First-principles data

At the QSGW level, rock-salt RbF (on the r2SCAN structure) shows a calculated band gap of 12.11 eV. Measurements on RbF (Fm-3m) find a band gap of 10.3 eV (rock salt, mostly low-temperature values).
According to LAK, orthorhombic Tl2Cu2SnS4 (Ibam, No. 72) has a lattice constant a of 5.444 Å, a lattice constant b of 11.737 Å and a lattice constant c of 13.926 Å. Experiment gives Tl2Cu2SnS4 (Ibam) a = 5.379, b = 11.268, c = 13.413 Å (175 K, diffraction, on the paper's own axes).
According to rev-vdW-DF2, β-CdTeO3 has a calculated band gap of 2.60 eV. Experiment gives CdTeO3 (phase not stated) a band gap of 3.9 eV (direct).
At the PBE level, tetragonal Na3WO4Cl (P4/nmm, No. 129) shows a lattice constant a of 7.603 Å and a lattice constant c of 5.408 Å. In experiments on it, a = 7.518, c = 5.36 Å (293 K, diffraction).
According to LDA, rock-salt NaBr (Fm-3m) has an electronic permittivity of 3.06. As measured, NaBr (Fm-3m) has an electronic permittivity of 2.62 (NaCl structure, square of refractive index).
According to BEEF-vdW, cubic Ni2TiSn (Fm-3m, No. 225) has a lattice constant a of 6.147 Å. Experimentally, it has a = 6.09 Å.
According to rev-vdW-DF2, cubic Ba4Ag3Ge20 (Pm-3n, No. 223) has a formation energy of -0.29 eV/atom.
At the AM05 level, orthorhombic CdSb (Pbca, No. 61) shows a bulk modulus of 45 GPa.